Simulation summary

BaAu₂GeSeS₃ (P1) by r2SCAN+rVV10 -> C45 -0.4 GPa, C46 -0.3 GPa, C56 1.9 GPa
Mg₅In₂Ga (I4/mmm) by r2SCAN -> atomic volume 21.5 A^3/atom
Y3Mg3CuAgGa (P-6) by r2SCAN -> resistivity × MFP, worst axis 27.3 ×10⁻¹⁶ Ω m²
Ag2NiInF7 (Imma) by HSE06 -> calculated band-gap energy 3.29 eV
CaYRhAg (P4mm) by r2SCAN -> atomic volume 22.2 A^3/atom
Mg30FeCrO32 (Pmmm) by r2SCAN+U -> electron density-of-states effective mass 7.7 m_e, effective density of states at the conduction band edge at room temperature 5.3e+20 cm^-3, energy difference from the first conduction band to the next with the same spin 0.00 eV, spin splitting between the conduction band edges 0.17 eV, effective mass of holes 31 m_e, density-of-states mass m_d* for holes 7.5 m_e
Tl₂ZrCl₅F (I4mm) by r2SCAN+rVV10 -> in-plane (ab) electron effective mass 1.3 m_e, electron effective mass along [001] 7.2 m_e
LaCrWO6 (P-31c) by r2SCAN+U -> calculated band-gap energy 2.62 eV
TcOF₃ (P2₁2₁2₁) by r2SCAN -> electron density-of-states effective mass 2.8 m_e, effective density of states at the conduction band edge at room temperature 1.2e+20 cm^-3, energy difference from the first conduction band to the next with the same spin 0.00 eV, effective mass of holes 15 m_e, density-of-states mass m_d* for holes 9.8 m_e, VB effective density of states at room temperature 7.6e+20 cm^-3
LiBa3RhO6 (C2/c) by r2SCAN -> occupation n_5p per Ba atom 5.8, normalized first moment of the occupied Ba 5p projected density of states about the VBM -11.38 eV, occupation n_4d per Rh atom 6.7, normalized first moment of the occupied Rh 4d projected density of states about the VBM -4.17 eV, occupation n_2p per O atom 5.2, normalized first moment of the occupied O 2p projected density of states about the VBM -2.38 eV
Ba3Ta2S7 (I4/mmm) by r2SCAN+rVV10 -> interband imaginary permittivity ε″ at 3 eV 8.2, interband imaginary permittivity ε″ at 5 eV 4.5
La₂OBr₃ (C2/m) by r2SCAN+rVV10 -> formation enthalpy -2.68 eV/atom
La5Au3 (C2/m) by r2SCAN -> resistivity × MFP, worst axis 35.0 ×10⁻¹⁶ Ω m², charge-current spin polarization P_j -6 %
Sr₃P₂O₂S₆ (P3̄m1) by r2SCAN -> convex hull distance ΔE_hull 53 meV per atom, E_coh per atom 4.54 eV/atom, calculated density 3.10 g/cm^3
Ba₃RhBi (Pm3̄m) by r2SCAN+rVV10 -> CIELAB lightness L* 72, CIE 1976 a* coordinate -6, b* 1, chroma (C*_ab) 6
TaAu3 (P-6m2) by r2SCAN -> CIELAB lightness L* 85, CIE 1976 a* coordinate -1, b* 11, chroma (C*_ab) 11
C₂H₄AgN₅O₅ (Cc) by r2SCAN+rVV10 -> atomic volume 9.7 A^3/atom; vs measured: volume 10.25 Å³/atom (298 K, diffraction)
K₂Al₂O₃F₂ (C2/m) by r2SCAN -> K/G 1.92, longitudinal sound velocity 5.47 km s⁻¹, v_t 3.03 km s⁻¹, average elastic wave velocity v_m 3.38 km s⁻¹, Θ_D 403 K, κ_min 1.0 W/m-K
ZrNiZnIn (F4̄3m) by r2SCAN -> Bader partial charge averaged over Zr sites 1.36 e, Bader partial charge averaged over Ni sites -0.88 e, Bader partial charge averaged over Zn sites -0.42 e, Bader partial charge averaged over In sites -0.06 e
Ba₂Ni₃CuSi₂ (P3m1) by r2SCAN -> Bader volume averaged over Ba sites 28.1 Å^3, Bader volume averaged over Ni sites 16.3 Å^3, Bader volume averaged over Cu sites 16.1 Å^3, Bader volume averaged over Si sites 19.7 Å^3
C16H30NiO6 (P-1) by r2SCAN+rVV10 -> V_zz(Ni) 6.16 ×10²¹ V/m², nickel electric field gradient (EFG) asymmetry parameter 0.25, size of the Ni NMR quadrupolar coupling C_Q 24.1 MHz, frequency of the uppermost Ni NQR line 12.2 MHz
ordered Hf₀.₅Zr₁.₅CSe (P3m1) by r2SCAN -> resistivity × MFP, worst axis 57.7 ×10⁻¹⁶ Ω m²
K₂TbErSe₄ (P2/m) by HSE06 (remark: 4f levels left out) -> calculated E_g^dir 2.70 eV
Hf₂ON₂ (P1) by r2SCAN -> Bader volume averaged over Hf sites 10.7 Å^3, Bader volume averaged over O sites 13.1 Å^3, Bader volume averaged over N sites 14.4 Å^3